Computed values

Formula; Space group; System; Method; Remark; Result; experiment
YIn2GaO6; R3; -2% uniaxial strain along [1-100]; HSE; -; computed band-gap energy 3.53 eV; -
HfNiSi2; Pmma; -; r²SCAN; -; DOS near EF (about ±0.2 eV) 0.387 states/eV per atom; -
wurtzite InAs; P63mc; -; LDA; without LO-TO splitting; highest Γ-point phonon frequency 220 cm^-1; InAs (P63mc): highest zone-centre phonon = 217.2 cm⁻¹ (nanostructure, 78 K, Raman scattering)
WTeSe; -; sheet; r²SCAN+rVV10; -; CBM depth below vacuum 3.67 eV; -
Cd4HgS5; Imm2; +3% biaxial strain in the (001) plane; GGA-PBEsol; -; computed band-gap energy 0.51 eV; -
Mg2SSe; P3m1; -; HSE; -; computed direct band gap 3.895 eV; -
Ge3Si; P-6m2; +1.5% uniaxial strain parallel to [0001]; Tersoff (force field); -; "E(ε) − E(0) 2.313 meV per atom; applied uniaxial stress (σ > 0 for tension) 2.288 GPa"; -
B2 FeCo; Pm-3m; -; EAM (force field); -; average volume per atom 11.4 Å³ per atom; volume = 11.66 Å³/atom (diffraction)
TiSnS4; Pc; (001) plane strained biaxially by +2.4%; LDA; -; average volume per atom 19.0 Å³ per atom; -
WTi3O8; C2/m; +2.25% biaxial strain in the (010) plane; GGA-PBE; -; "maximum first-shell bond length around titanium 2.079 Å; perpendicular strain ε⊥ along the (010) normal -1.458 %"; -
PbO; -; 2D form; HSE; -; ionisation energy 5.17 eV; -
TlI; -; 2D form; SevenNet-0 (machine-learned potential); -; lowest zone-centre optic mode frequency (negative when imaginary) 18.57 cm^-1; -